Computed values

| Crystal | Symmetry | Case | Theory | Remark | Calculated smallest valence-to-conduction band gap at the same k-point [eV] | experimental value |
|---|---|---|---|---|---|---|
| trigonal ordered InAs$_{0.5}$Sb$_{0.5}$(11$\bar{2}$0) | P3m1 | 6.8 Å slab | HSE06 | - | 1.597 | InAs0.5Sb0.5 (alloy, zinc blende, F-43m): band gap = 0.11 eV (film, 5 K, magneto-infrared transmission) |
| SnPtS2Se2 | C2/m | - | LDA | doubtful: the gap is so narrow that the bands may be crossed or inverted | 0.857 | - |
| beta-GaS | P63/mmc | sheet, 3 layers | HSE06@PBE | - | 2.808 | bulk GaS (hexagonal, P63/mmc): smallest direct gap = 3.05 eV |
| orthorhombic ordered Sn$_{0.5}$Si$_{0.5}$O$_{2}$(0 1 0) | P2$_{1}$2$_{1}$2 | 4.9 Å slab | PBE0@PBE | - | 5.566 | - |